| Compound | Symmetry | System | Theory | Remark | Bulk modulus [GPa] | measured |
|---|---|---|---|---|---|---|
| Ni2AgAl3 intermetallic | P3m1 | - | EAM (force field) | doubtful: it relaxed to a cell whose proportions differ from the given one's by over 8% | 104 | - |
| WAs2 (tungsten arsenide) | I4/mcm | - | SevenNet-l3i5 (machine-learned potential) | - | 159 | - |
| BaPb2Te2Se | Immm | - | r²SCAN | - | 40 | - |
| BaRu2SbP | I4mm | - | r²SCAN | - | 78 | - |
| CsLiSe (cesium lithium selenide) | Cmcm | - | GGA-PBEsol | - | 12 | - |
| Al3Se2S | P3m1 | on the lattice of Ga3Se2S | PET-OMat-S+D3(BJ) (machine-learned potential) | - | 34 | - |
| Rb2PbCl4 (rubidium lead chloride) | C2/m | - | PET-OMat-S (machine-learned potential) | doubtful: it relaxed to a cell whose proportions differ from the given one's by over 8% | 13 | - |
| GaAl3N4 | R3m | - | PET-OMat-S (machine-learned potential) | - | 185 | - |
| SnRhF6 (tin rhodium fluoride) | R-3 | - | SevenNet-l3i5 (machine-learned potential) | - | 39 | - |
| MoWC2 (molybdenum tungsten carbide) | P-6m2 | at the lattice parameters of NbMoC2 | MACE-MPA-0 (machine-learned potential) | - | 334 | Mo0.5W0.5C (alloy, P-6m2): bulk modulus = 399.9 GPa (in situ high-pressure XRD) |
| RbAsF4 | C2 | - | SevenNet-l3i5 (machine-learned potential) | - | 13 | - |
| TiZnAl intermetallic | P6_3/mmc | - | HSE | - | 117 | - |
| Ge-III | - | - | vdW-DF-cx | - | 63 | bulk modulus = 76 GPa (Ge-III, st12, pressure derivative fixed at 5, compression) |
| LaPd5 intermetallic | F-43m | at the lattice parameters of LaCu5 | SevenNet-0 (machine-learned potential) | - | 263 | - |
| Mg8Ag6AlIn | I4/mmm | - | PET-OMAD-S (machine-learned potential) | - | 60 | - |
| InAl4N4As | I-4 | - | GGA-PBEsol | - | 149 | - |
| Y3Sc3AsSe5 | Cm | - | PET-MAD-S 1.6 (machine-learned potential) | - | 76 | - |
| Sc5RhAu4 intermetallic | P4/mmm | - | SevenNet-l3i5 (machine-learned potential) | - | 112 | - |
| V2Au | C2/m | - | PET-OMat-S (machine-learned potential) | - | 155 | - |
| Zr2Ti2Cr3N7 (zirconium titanium chromium nitride) | R3m | - | PET-OMat-S (machine-learned potential) | - | 223 | - |
| KUF6 (potassium uranium fluoride) | R-3 | - | HSE | doubtful | 10 | - |
| Au2SnS2Se | Cmc2_1 | - | PET-OMAD-S+D3(BJ) (machine-learned potential) | - | 31 | - |
| 3R-CaGe2 | - | - | LDA | - | 59 | - |
| Nb6Cr5Ni | Immm | on the lattice of Nb6Mo5Ni | GGA-PBEsol | - | 134 | - |